[MACE-MPA-0 (machine-learned potential)] monoclinic PdNi3 (C2/m, no. 12): bulk modulus K = 195 GPa
[GGA-PBE] tetragonal Ba2SrTi3O9 (P4mm, no. 99), (001) biaxial strain, ε = -2.4%: strain component in the direction normal to (001) = 5.787 %
[PBEsol0] trigonal WMoS3Se (P3m1, no. 156), (0001) biaxial strain, ε = +0.8%: calculated E_g^dir = 2.222 eV
[GGA-PBE] monoclinic ordered In0.5Al0.5N (Cm, no. 8), uniaxial strain ∥ [010]: +3.6%, transverse dimensions constant: calculated E_g = 0.96 eV; vs experiment: In0.5Al0.5N (alloy, wurtzite, P63mc): optical gap = 2.56 eV (film, sputtered on sapphire, degenerate n-type 10^20-10^21 cm-3, Burstein-Moss shifted)
[GGA-PBE] Sc2GaAlO6 (R3), on the lattice of Sc2InAlO6: bulk modulus K = 102 GPa
[GGA-PBE] hexagonal WSi2, (0001) biaxial strain, ε_∥ = +2.4%, ε_⊥ = 0 (remark: without LO-TO splitting): highest Γ-point phonon frequency = 391 cm-1; vs experiment: WSi2 (I4/mmm): highest zone-centre phonon = 450 cm⁻¹ (film, Raman scattering)
[HSE06@PBE] orthorhombic ordered Ge0.5Si0.5O2 (Cmmm, no. 65): calculated E_g^dir = 5.043 eV
[rVV10] tetragonal TiNbN2 (P4/mmm, no. 123): density of electronic states g(E) within roughly 0.2 eV on either side of the Fermi level = 0.500 states/eV per atom, average Fermi velocity = 7.370 10⁵ m/s
[GGA-PBE] BiSbGa2Te6, atomically thin sheet (remark: doubtful): valence band maximum below the vacuum level = 4.95 eV
[SevenNet-l3i5 (machine-learned potential)] simple cubic Sn: volume per atom = 29.5 Å^3/atom; vs experiment: Sn (I41/amd): volume = 27.05 Å³/atom (diffraction)
[AM05] rhombohedral TiCrCSi (R3m, no. 160), lattice parameters set to TiMoCSi values: density of electronic states g(E) within roughly 0.2 eV on either side of the Fermi level = 0.890 states/eV per atom, average Fermi velocity = 2.323 10⁵ m/s
[GGA-PBE] Mo3Fe2C (P4132): formation enthalpy = 0.01 eV atom⁻¹